Simulation summary

At the PET-OMAD-S (machine-learned potential) level, CSi₄ (C2/m) (remark: without LO-TO splitting) shows a highest zone-center phonon of 717 cm-1.

At the r2SCAN+D3(BJ) level, TeBiBr (P3m1) shows a formation energy of -0.64 eV/atom. As measured, TeBiBr (P3m1) has a formation enthalpy of -127.2 kJ/mol (298 K, from decomposition vapour pressure data).

At the r²SCAN level, BeZnS₂ (Pmn2₁) shows an energy relative to the P-4m2 structure of -7.52 meV/atom.

At the HSE06 level, NaInCl₄ (I4̄) (remark: doubtful: it relaxed to a cell whose proportions differ from the given one's by over 8%) shows a calculated smallest direct gap of 5.510 eV.

According to r²SCAN, Nb3Mo5 (C2) has a resistivity at 300 K of 5.6 μΩ cm.

According to PBEsol, CaTl2Br4 (C2/m) has a hole mass (harmonic mean over directions) of 1.029 m_e, a shear modulus (Hill average) of 7.72 GPa, a Young's modulus (Hill average) of 19.30 GPa, a Poisson's ratio (Hill average) of 0.250 and a longitudinal speed of sound in a polycrystal of 2.054 km/s.

At the PBEsol level, NaGeH (P2₁/m) shows a formation energy of -0.12 eV/atom.

According to rSCAN, CuAlSSe (Cc) has a hole mass (harmonic mean over directions) of 0.595 m_e.

According to HSE06, rock salt CaO (pressure: 4 GPa) has a volume of 13.4 Å³/atom. Experimentally, CaO (Fm-3m) at ambient pressure has a volume of 13.97 Å³/atom (293 K, diffraction).

According to HSE06, HfZrCN (I4₁md) has a lowest optical phonon at the zone centre (negative if imaginary) of 160.1 cm⁻¹.

According to rVV10, InSb3STe5 (Pm) (on the lattice of BiSb3STe5) has a lowest optical phonon at the zone centre (negative if imaginary) of 29.29 cm⁻¹.

According to HSE06, SrAl₂PtPb (Fmm2) has a density of states within about 0.4 eV of the Fermi level of 0.289 states/eV per atom.